Computed values

| formula | space group | system | functional | remark | result | lab value |
|---|---|---|---|---|---|---|
| cubic Laves phase TaCo2 | - | - | HSE06 | doubtful; without LO-TO splitting | highest optical phonon frequency at Γ 332 cm⁻¹ | - |
| Ru2AuGa4 | I4/mmm | - | PET-OMat-S (machine-learned potential) | - | lowest zone-center optical phonon frequency (negative if imaginary) 41.46 cm⁻¹ | - |
| LaScPS | R3m | - | SCAN | doubtful: it includes the strain energy of another functional's geometry | E_f -2.0 eV per atom | - |
| In2GaAl3As6 | P3m1 | - | PET-OMat-S (machine-learned potential) | - | E_f -0.3 eV per atom | - |
| rhombohedral CdGaAsS | R3m, no. 160 | (0001) plane strained biaxially by -2% | PET-OMAD-S+D3(BJ) (machine-learned potential) | - | E_strain 7.229 meV atom⁻¹; direction-averaged in-plane stress σ_ip (positive for tension) -2.587 GPa | - |
| rhombohedral yttrium nickelate | R-3c, no. 167 | at the lattice parameters of LaNiO3 | HSE06 | - | net magnetic moment μ 0.2 Bohr magnetons per atom | - |
| hexagonal Al2B | P63/mmc, no. 194 | - | HSE06+D3(BJ) | - | E_f 0.3 eV per atom | - |
| tetragonal Sr2MnSnO6 | I4/m, no. 87 | (001) plane strained biaxially by +1.2% | HSE06 | without LO-TO splitting | highest optical phonon frequency at Γ 791 cm⁻¹ | - |
| BiSb3Se6 | Pm | - | r2SCAN+D3(BJ) | - | directional harmonic mean hole mass ⟨1/m_h*⟩⁻¹ 0.234 m₀; maximum zone-centre phonon frequency ω_max of the modelled cell 205.4 cm⁻¹; Bi2Se3–Sb2Se3 mixing energy (R-3m endmembers as reference) -0.175 meV atom⁻¹ | - |
| PtRhSi | F-43m | - | HSEsol | without LO-TO splitting | highest optical phonon frequency at Γ 368 cm⁻¹ | - |
| triclinic ordered CuIn0.5Al0.5Te0.5Se1.5 | P1, no. 1 | - | MACE-MPA-0+D3(BJ) (machine-learned potential) | - | E_f -0.4 eV per atom | - |
| W2Nb | Cmcm | -1.2% biaxial strain in the (100) plane | PET-OMAD-S (machine-learned potential) | - | E_strain 5.516 meV atom⁻¹; direction-averaged in-plane stress σ_ip (positive for tension) -4.586 GPa | - |
| hexagonal NaBC | P-6m2, no. 187 | - | r²SCAN | - | B_0 144 GPa | - |
| rhombohedral ordered In0.4Ga0.6P0.8Sb0.2 | R3m, no. 160 | (0001) plane strained biaxially by -1.6% | HSE06 | - | calculated band gap E_g 0.4 eV | - |
| rhombohedral CrAlH6 | R-3, no. 148 | - | PBEsol+U | - | volume per atom 8 Å³ per atom | - |
| orthorhombic V5Al | Cmmm, no. 65 | under 20 GPa | PBEsol | - | volume per atom 12 Å³ per atom | - |
| monoclinic In2Ge | C2/m, no. 12 | - | LDA | - | electronic density of states near the Fermi level (within about 0.2 eV) 0.415 states/eV per atom | - |
| trigonal HfVSe3Te | P3m1, no. 156 | - | rVV10 | - | lowest zone-center optical phonon frequency (negative if imaginary) 26.75 cm⁻¹ | - |
| monoclinic carborundum | C2/m, no. 12 | - | HSE06 | - | volume per atom 11 Å³ per atom | SiC (51-layer polytype, R3m): volume = 10.34 Å³/atom (diffraction) |
| tetragonal AgY2 | P4/mmm, no. 123 | at the lattice parameters of MgY2 | HSE06 | - | calculated band gap E_g 0.0 eV | - |
| Pt3Au2 | R-3m | +1.5% shear strain between [11-20] and [0001] | PBEsol | - | lowest zone-center optical phonon frequency (negative if imaginary) 31.83 cm⁻¹ | - |
| Cu2InBSe4 | I-4 | - | M05 | - | calculated band gap E_g 2.6 eV | - |
| orthorhombic ordered Si0.5Ge0.5 | Pmma, no. 51 | - | vdW-DF-cx | - | energy relative to zinc blende -6.38 meV atom⁻¹ | - |
| hexagonal Mg3CuAl3Si2 | P-62m, no. 189 | - | TM | - | E_f -0.1 eV per atom | - |